- InGaSb2 [P3m1], (11-20) surface, 6.7 Å film: PBEsol EA 4.45 eV
- orthorhombic PdAg₂ZnAl₄(010) surface [#38], 7.4 Å thick: PBEsol density of states N(E) averaged over approximately EF ± 0.2 eV 0.315 states/eV per atom
- rhombohedral Cs₂O(112̄0) surface [#166], 8.5 Å thick: PBE calculated min. direct gap 0.655 eV [measured: bulk Cs2O (R-3m): smallest direct gap = 2.2 eV (powder, 4.2 K, optical absorption)]
- trigonal In₂GaAlN₄ [#156], V_In⁰ center (site 1 of 2), 32-atom supercell, elemental reference states: r2SCAN E_form 6.02 eV
- C40 TaSi₂(0001) surface, 6.6 Å thick: PBEsol surface energy γ 2.59 J m⁻²
- monoclinic NaOH [#11], F_O center, 25% F doping, +0.75% biaxial strain in the (010) plane: r2SCAN net spin magnetisation per cell 1 μ_B, maximum site-projected spin moment 0.364 μ_B
- tetragonal HfZrGeSiO₈ [#82]: PBE atomic volume 10.4 Å³ per atom
- hexagonal YNb₆Sn₆ [#191]: PBEsol density of states N(E) averaged over approximately EF ± 0.4 eV 0.437 states/eV per atom
- Ta4MoS10 [Cm], sheet, 1 layer: PBE+D3(BJ) work function 5.85 eV
- rhombohedral GeSe, 2D slab, layer count 5: PBEsol calculated E_gap 0.00 eV [measured: GeSe (Pnma): band gap = 1.26 eV (nanostructure, 4 layers, diffuse reflectance)]
- rhombohedral ordered AlP₀.₅As₀.₅(112̄0) surface [#160], 17.9 Å thick: PBEsol EA 4.51 eV
- InGaSeTe, 2D slab: HSE06@PBE calculated largest eigenvalue gap in the neighborhood of the Fermi level 1.173 eV, calculated energy of the lowest unoccupied state relative to the highest occupied state 1.173 eV